Computed values

Ge2ZrSnO6 (space group R3m), +1% biaxial strain in the (10-10) plane by LDA -> CBM effective mass 0.73 m0
ordered HgS₀.₂Te₀.₈ (space group R3m) by Stillinger-Weber (force field) -> cell volume per atom 31.7 Å3/atom
ordered Ta₀.₅Nb₀.₅Co₂ (space group F4̄3m), spin-polarized, FM by SCAN (remark: doubtful: it includes the strain energy of another functional's geometry) -> enthalpy of formation -0.10 eV atom⁻¹
AuAlS₂ (space group P6₃/mmc) by PBEsol+D3 -> Debye temperature from elastic constants 227.0 K
ordered Cd₀.₂₅Hg₀.₂₅Zn₀.₅S (space group P3m1) by PBEsol -> enthalpy of formation -0.57 eV atom⁻¹
Fe₄Co₃Pt (space group Cmmm) by LAK -> density of electronic states g(E) within roughly 0.2 eV on either side of the Fermi level 0.630 states/eV per atom, spin polarisation near the Fermi level -60.16 %, maximum local spin moment 3.189 μ_B
wurtzite ZnS, uniaxial strain ε = -2% along [112̄0] by Stillinger-Weber (force field) -> cell volume per atom 19.7 Å3/atom; vs measured: unstrained ZnS (P63mc): volume = 19.81 Å³/atom (diffraction)
GaTe, atomically thin sheet, -1% equibiaxial in-plane strain by r2SCAN+rVV10 -> harmonic mean of the directional hole effective masses 2.104 m0
SiO₂ (space group Cmcm), (100) in-plane biaxial strain of +1% by PBEsol -> calculated smallest direct gap 5.466 eV; vs measured: unstrained SiO2 (P42/mnm): optical gap = 8.75 eV (single crystal, 290 K, optical absorption threshold)
ordered AlP₀.₅Sb₀.₅ (space group R3m), at a pressure of 0.5 GPa by MACE-MPA-0 (machine-learned potential) -> cell volume per atom 24.5 Å3/atom
hexagonal BaTiO₃, sheared by +2.25% between the [0001] and [11̄00] axes by rigid-ion Morse (force field) -> total energy per atom referenced to zero strain 1.341 meV/atom, shear stress σ_s 1.436 GPa
In8SeSTe6 (space group Cmm2), at 1.5 GPa by PBE -> cell volume per atom 30.4 Å3/atom
HfGe2TiO8 (space group C2/m), +2% biaxial strain in the (010) plane by GLLB-SC -> calculated bandgap 3.48 eV
ZrNb₂RuSi₄ (space group Pm) by PBEsol -> average distance from the Ru site to its 7 nearest neighbors 2.525 Å
ordered K₁.₅Na₀.₅SeO₃ (space group P3̄) by HSE06@PBE -> calculated smallest direct gap 6.074 eV
FeGaAlO₄ (space group Imma) by PBE+U -> cell volume per atom 10.4 Å3/atom
NbVO₅ (space group Pnma), biaxially strained by +3.6% in the (001) plane, cell otherwise fixed by PBEsol -> mean nearest-neighbour distance 1.789 Å, distance from vanadium to the closest atom in its first coordination shell 1.697 Å, longest V bond length in the first coordination shell 1.807 Å
ordered Si₀.₅Sn₀.₅ (space group R3̄m) by GFN1-xTB (tight binding) (remark: without LO-TO splitting) -> maximum zone-center phonon frequency (no LO-TO splitting) 482 cm^-1
ordered Ge₀.₅Si₀.₅O₂ (space group P2₁), (001) in-plane biaxial strain of -0.8% by MACE-MPA-0 (machine-learned potential) -> cell volume per atom 15.6 Å3/atom
CsTlCl₃ (space group Fm3̄m) by PBEsol -> CBM effective mass 0.26 m0
ordered MgTe₀.₅S₀.₅ (space group P4̄m2) by PET-OMAD-S (machine-learned potential) -> lowest optical phonon frequency at Γ (imaginary shown as negative) 80.01 cm^-1
cubic perovskite CaHfO₃, at a pressure of 6 GPa by WC (remark: doubtful) -> harmonic mean of the directional hole effective masses 1.253 m0
Ni₂TlAl (space group P4/mmm) by PW91 (remark: doubtful: it includes the strain energy of another functional's geometry) -> enthalpy of formation -0.02 eV atom⁻¹
KLiTe (space group P4/nmm), (001) in-plane biaxial strain of +1.5% by rev-vdW-DF2 -> calculated smallest direct gap 2.217 eV